First-principles data

InBP2, (11-20) film, about 7 Å thick (on the ordered crystal's own axes), with Sb for the outermost P
functional: HSE06
computed minimum direct energy gap: 1.300 eV

TaNbO5 (Cm), (010) surface, 9.6-Å-thick slab
functional: HSE06
computed minimum direct energy gap: 3.640 eV

Sn2SSe (R-3m), (11-20) surface, 8.3-Å-thick slab
functional: HSE06
computed minimum direct energy gap: 1.313 eV

Al2O3 (R3m), (11-20) surface, 9.0 Å film
functional: HSE06
computed minimum direct energy gap: 5.220 eV
experiment: bulk Al2O3 (α, R-3c): band gap 8.8 eV (direct)

monoclinic gallium(III) sulfide, (010) surface, 9.6-Å-thick slab
functional: HSE06@PBE
computed minimum direct energy gap: 2.968 eV
experiment: bulk Ga2S3 (Cc): band gap 3.4 eV

CdZnSe2 (P3m1), (11-20) surface, 4.1-Å-thick slab
functional: HSE06@PBE
computed minimum direct energy gap: 3.290 eV
experiment: bulk CdZnSe2 (alloy, F-43m): band gap 2.1 eV (experimental value quoted from Adachi's 2009 compilation)

Cd2SSe (R3m)
functional: HSE06@PBE
computed minimum direct energy gap: 1.394 eV

GaTeCl (Pnnm)
functional: HSE06@PBE
computed minimum direct energy gap: 2.917 eV

GeSc2SeTe3 (Imm2), (100) surface, 8.7 Å film
functional: HSE06
computed minimum direct energy gap: 1.097 eV

NbVO5 (Cm), (010) surface, 7.4 Å film
functional: PBEsol
computed minimum direct energy gap: 2.012 eV

PbSe, (110) film, about 13 Å thick, with Cd for the outermost Pb
functional: HSE06@PBE
computed minimum direct energy gap: 1.019 eV

GaAlAs2 (Cm)
functional: HSE06@PBE
computed minimum direct energy gap: 1.887 eV